r2SCAN+rVV10 predicts that cubic perovskite STO has a heat of formation of -3.54 eV atom⁻¹. In the lab, SrTiO3 (Pm-3m) shows a formation enthalpy of -1653 kJ/mol, or -3.427 eV/atom (perovskite, galvanic cell measurements). r²SCAN predicts that Ta₃Ir₄Al [P4/mmm, #123] has a modulus of elasticity in shear of 127 GPa and an E of 332 GPa. the study of a defect (r2SCAN, against HSE06's band edges, with one trapped carrier's self-interaction removed) predicts that As incorporated on the O sublattice in AgBO₂ (silver metaborate) [Cc, #9] has a defect formation energy for a midgap Fermi level, minimized over the allowed atomic chemical potentials of 7.66 eV and a ΔH_f of the defect at E_F = E_VBM + E_g/2 on its energetically preferred site, in its most favorable growth limit of 7.66 eV. r²SCAN gives the (201) Ti₂AgBe₂ surface [P4/mbm, #127] an E_vac − E_F of 4.42 eV. HSE predicts that InGa₂AlO₆ [Pna2₁, #33] has a heat of formation of -2.15 eV atom⁻¹. r2SCAN+rVV10 gives the (110) MgTaO₄ surface [P-1, #2] an ionisation potential from a semi-local functional of 6.68 eV and an EA (semi-local DFT) of 3.25 eV. r²SCAN predicts that HfB [R-3m] has a cell volume per atom of 13.2 A^3/atom. DD-RSH-CAM with spin-orbit coupling predicts that ZrGe₂O₆ [Pbcn, #60] has a calculated difference between the lowest direct and fundamental band gaps (E_dir − E_g) in DD-RSH-CAM of 0.00 eV. r2SCAN with spin-orbit coupling gives wurtz-stannite AgCd₂GaS₄ a Rashba character of the spin texture around the conduction band minimum in r²SCAN of 0.00 % and a valence-band-edge valley splitting calculated with r²SCAN of 0.000 meV. r²SCAN gives H in an interstitial position in SrMg₅ [Pmma, #51] a H binding energy (one added atom) of 0.26 eV, a relaxation volume of one H interstitial of 1.8 Å³ and a difference in total cell magnetic moment (with minus without one interstitial H atom) of 0.00 Bohr magnetons. r²SCAN predicts that CaTi₃O [Cmcm, #63] has an elongation of the equilibrium morphology of 1.28, a flatness of the equilibrium crystal shape of 1.085, a dominant facet family's share of the equilibrium crystal shape (ECS) area of 38 %, a mean specific surface energy of the Wulff polyhedron of 1.17 J m-2, a formation energy ΔE_f for a 5 nm crystallite of -0.793 eV atom⁻¹ and a sphericity of the Wulff shape of 0.93. r2SCAN+rVV10 predicts that Cs₃Tb₂Br₉ [R-3c, #167] (remark: 4f moments left out) has a magnetic moment per atom of 0.00 μB/atom. r2SCAN+rVV10 predicts that Lu₂MgTe₄ [P2/m, #10] has a magnetic moment per atom of 0.00 μB/atom. HSE gives Pt₂InS₃ [P-3m1, #164] a calculated energy gap of 0.00 eV. r²SCAN gives WNi3 [Pmmn] a magnetic moment per atom of 0.00 μB/atom. r²SCAN gives the (10-1) double perovskite Ca₂LuNbO₆ surface a valence band maximum below the vacuum level of 5.78 eV. band alignment (HSE06, as a correction to r2SCAN+rVV10) predicts that a (10-1)-oriented surface of LiAlMo₂O₈ (lithium aluminum molybdate) [P-1, #2] (remark: about 0.6 eV less on a face of like energy) has a barrier height min(Φ_e, Φ_h) from CdTe at the HSE06 level of 0.01 eV and an electron injection barrier from CdTe at the most stable face (HSE06) of 0.01 eV. r²SCAN gives the (20-3) surface of Hf5Zr2N2 [C2/m] an E_vac − E_F of 3.60 eV. r2SCAN+rVV10 gives Mg₃Hg₁₂TiS₁₆ [I-43m, #217] a heat of formation of -0.52 eV atom⁻¹. r2SCAN+rVV10 gives Y₆Tl₃O₂ [I4/mmm, #139] a bulk elastic modulus of 77 GPa. the study of a defect (r2SCAN, against HSE06's band edges) predicts that interstitial Cu in anatase TiO2 [I41/amd] has a defect formation energy for a midgap Fermi level, minimized over the allowed atomic chemical potentials of -0.58 eV and a mid-gap formation enthalpy ΔH_f of the Cu interstitial (Δμ_Cu = 0 relative to the element) of -0.58 eV. r2SCAN+rVV10 predicts that the (0001) HgSb₂ surface [P-3m1, #164] has a surface formation energy of 0.44 J m-2. r²SCAN predicts that Ba₂₄Nb₁₅O₆₀(SO₄) [R3m, #160] has a density of 5.30 g/cm³, an energy relative to competing phases of 48 meV per atom, a crystal binding energy relative to isolated atoms of 6.27 eV atom⁻¹ and a DOS at the Fermi level of 0.18 per eV per atom. r2SCAN+rVV10 gives CuInSnS₄ thiospinel [Imma, #74] a density of 4.91 g/cm³, an energy relative to competing phases of -27 meV per atom and a crystal binding energy relative to isolated atoms of 3.84 eV atom⁻¹. In the lab, CuInSnS4 (cubic, Fd-3m) shows a density of 4.906 g/cm³ (calculated from X-ray cell). a search for surface states (r2SCAN) predicts that ZnAl2Se4 [I-4] (remark: may differ on a face or cut of like energy) has a calculated surface E_g with a semi-local functional of 1.80 eV. r²SCAN predicts that Ba₂MoO₃F₄ [Cc, #9] has a density of 5.25 g/cm³, an energy relative to competing phases of -28 meV per atom and a crystal binding energy relative to isolated atoms of 5.54 eV atom⁻¹. r2SCAN with the RPA's correction gives L12 LaPd₃ an average vacancy-set energy with RPA correction of 1.66 eV. r²SCAN predicts that Hf3Zr2Ge3 [Cmcm] has a heat of formation of -0.80 eV atom⁻¹. r²SCAN gives a neutral missing O atom in Nb₂O₃ (niobium sesquioxide) [C2/c, #15] (O-rich) an E_f of 5.44 eV. the study of a defect (r2SCAN, along one configuration coordinate) gives P incorporated on the Cr sublattice in KLaCr₂O₈ [P2₁/c, #14] a HR factor of the defect of 14.8 and a room-temperature spectral width of the acceptor emission of 0.627 eV. r²SCAN gives HfMnGe [Pnma, #62] a modulus of elasticity in shear of 88 GPa and an E of 216 GPa. r2SCAN+rVV10 predicts that Y4BS3 [Cmmm] has a cell volume per atom of 20.8 A^3/atom.